Computed values

| Formula | Space group | System | Method | Remark | Result | lab value |
|---|---|---|---|---|---|---|
| InSiO3 | No. 162 | - | PBEsol+D3(BJ) | - | V/N 13.3 Å3/atom | - |
| anti-CdI2-type Ti2O | - | - | DFT-PBEsol | - | mean density of states in a window of roughly ±0.4 eV centred on EF 0.428 states/eV per atom | - |
| Ti5Pd | Cmmm | - | DFT-PBEsol | - | mean density of states in a window of roughly ±0.2 eV centred on EF 1.354 states/eV per atom; Voigt–Reuss–Hill shear modulus 34.08 GPa; E_VRH 94.21 GPa; Poisson's ratio νH in the Hill approximation 0.382; longitudinal sound velocity vl (polycrystalline) 5.455 km/s; S-wave velocity of the polycrystalline material 2.384 km/s | - |
| Sc4C2SbP | P-6m2 | - | PET-OMat-S (machine-learned potential) | - | formation energy per atom -0.83 eV/atom | - |
| rutile NbO2 | No. 136 | - | DFT (r2SCAN) | doubtful | average distance from each atom to its closest neighbor 2.006 Å | - |
| Ba2ScO3F | No. 129 | - | DFT-PBEsol | - | V/N 16.3 Å3/atom | - |
| CaNi2PtAl2 | Cmmm | - | GAM | - | mean density of states in a window of roughly ±0.4 eV centred on EF 0.434 states/eV per atom; Voigt–Reuss–Hill shear modulus 71.53 GPa; E_VRH 176.7 GPa; max. Γ phonon freq. (computed cell) 388.9 cm⁻¹; formation energy referenced to the P6/mmm phases of CaNi3Al2 and CaPt3Al2 -35.56 meV/atom; Poisson's ratio νH in the Hill approximation 0.235 | - |
| CdN6 | No. 5 | - | optB88-vdW | - | V/N 13.7 Å3/atom | - |
| LaAlGe2 | No. 164 | - | DFT-PBEsol | - | C33 116.6 GPa; C44 49.15 GPa; Poisson's ratio νH in the Hill approximation 0.330; longitudinal sound velocity vl (polycrystalline) 4.368 km/s; S-wave velocity of the polycrystalline material 2.201 km/s; Debye temperature (elastic) 260.7 K | - |
| Mg2GeO4 | No. 122 | - | r2SCAN+D3(BJ)-ATM | - | mean electronic dielectric constant ε∞ 2.849; orientationally averaged refractive index in the long-wavelength limit 1.688; ne − no -0.013 | Mg2GeO4 (spinel, Fd-3m): refractive index = 1.768 (at 589 nm) |
| Ca4Al3GaO10 | C2/m | - | DFT-PBEsol | - | Voigt–Reuss–Hill shear modulus 67.07 GPa; E_VRH 172.9 GPa; max. Γ phonon freq. (computed cell) 795.7 cm⁻¹; formation energy referenced to the Fmmm phases of Ca2Al2O5 and Ca2Ga2O5 9.251 meV/atom; Poisson's ratio νH in the Hill approximation 0.289; longitudinal sound velocity vl (polycrystalline) 7.773 km/s | - |
| BiSb3P4Se4 | No. 1 | - | MACE-MPA-0+D3(BJ) (machine-learned potential) | without LO-TO splitting | highest optical phonon frequency at Γ 326 cm⁻¹ | - |
| Au3InAl2 | No. 123 | - | DFT (r2SCAN) | - | theoretical density 11.69 g/cc; average distance from each atom to its closest neighbor 2.754 Å; lattice parameter a 3.051 Å; lattice parameter c 11.60 Å; mean distance between the Au site and its first-shell neighbors 2.995 Å | - |
| Hg2I4BrCl | No. 1 | - | DFT (r2SCAN) | doubtful: it includes the strain energy of another functional's geometry | formation energy per atom -0.50 eV/atom | - |
| ordered Mg0.2Cd0.8S | No. 82 | - | DFT (r2SCAN) | - | V/N 24.8 Å3/atom | - |
| Ba2AuCu | R3m | +1.2% uniaxial strain along [1-100] | DFT (r2SCAN) | - | mean density of states in a window of roughly ±0.2 eV centred on EF 0.642 states/eV per atom; ⟨vF⟩ 3.587 10⁵ m/s; strain energy 0.580 meV/atom; uniaxial stress (tension positive) 0.423 GPa | - |
| TlFeS2 | No. 12 | - | DFT (r2SCAN) | not the ground state; doubtful | lattice parameter a 11.61 Å; b 5.059 Å; lattice parameter c 6.779 Å; theoretical density 6.091 g/cc; average distance from each atom to its closest neighbor 2.342 Å; lattice parameter β (conventional cell) 117.3 ° | a = 11.636, b = 5.304, c = 6.799 Å (X-ray diffraction, on the paper's own axes); TlFeS2 (raguinite): density = 6.29 g/cm³ (calculated from measured cell) |
| MoTe2 | P-6m2 | +3% biaxial strain in the (0001) plane, other dimensions held | hybrid DFT (HSE06) | - | calculated Eg 1.14 eV | unstrained MoTe2 (P63/mmc): band gap = 1.0 eV (single crystal, resistivity versus temperature) |
| Ge3SSeTe4 | P3m1 | on the lattice of Hf3SSeTe4 | rVV10 | without LO-TO splitting | highest optical phonon frequency at Γ 258 cm⁻¹ | - |
| tetragonal Pt2Si | - | +2.4% (100) biaxial strain | HSE12 | - | calculated Eg 0.00 eV | - |
| Y2O2Se | No. 164 | biaxially strained by +3.6% in the (0001) plane, cell otherwise fixed | DFT (r2SCAN) | - | strain energy 34.39 meV/atom; mean in-plane stress σ∥ (positive = tensile) 8.229 GPa | - |
| MnAl | No. 221 | +0.8% (110) biaxial strain | hybrid DFT (HSE06) | - | calculated Eg 0.00 eV | - |
| Pb2SiGe2C | P3m1 | - | DFT-PBEsol | - | bulk modulus 61 GPa | - |
| zinc-blende NiN | - | - | hybrid DFT (HSE06) | - | formation energy per atom 0.86 eV/atom | - |
| Ca5B3O9F | Cm | at 2 GPa | DFT (r2SCAN) | - | lattice parameter a 8.078 Å; b 15.93 Å; lattice parameter c 3.507 Å; theoretical density 2.965 g/cc; average distance from each atom to its closest neighbor 1.681 Å; shortest bond length from F to its first coordination sphere 2.345 Å | Ca5B3O9F (Cm): a = 8.129, b = 16.051, c = 3.539 Å (diffraction structure determination, on the paper's own axes) |
| ordered In0.5Al0.5O | No. 33 | - | hybrid DFT (HSE06) | - | calculated lowest direct bandgap 2.657 eV | - |
| ScSF | No. 129 | - | DFT (r2SCAN) | without LO-TO splitting | highest optical phonon frequency at Γ 391 cm⁻¹ | - |
| In2GaAl2N5 | R3m | - | DFT (r2SCAN) | - | V/N 12.6 Å3/atom | - |
| InAlPAs | No. 25 | under uniaxial strain of +0.75% in the [001] direction | hybrid DFT (HSE06) | - | frequency of the lowest Γ-point optical mode (negative values denote imaginary frequencies) 51.82 cm⁻¹ | - |
| Mg2LaAs2 | P-3m1 | - | hybrid DFT (HSE06) | without LO-TO splitting | highest optical phonon frequency at Γ 275 cm⁻¹ | - |
| NiSn | No. 194 | at the lattice parameters of AuSn | PBEsol+DMFT | - | largest long-lived d-shell local moment in the paramagnetic state 0.144 μB; max. instantaneous d moment 1.011 μB; quasiparticle mass renormalisation 1.574 | - |
| CuYTe2 | No. 160 | at the lattice parameters of CuInTe2 | hybrid DFT (HSE06) | - | calculated lowest direct bandgap 1.440 eV | - |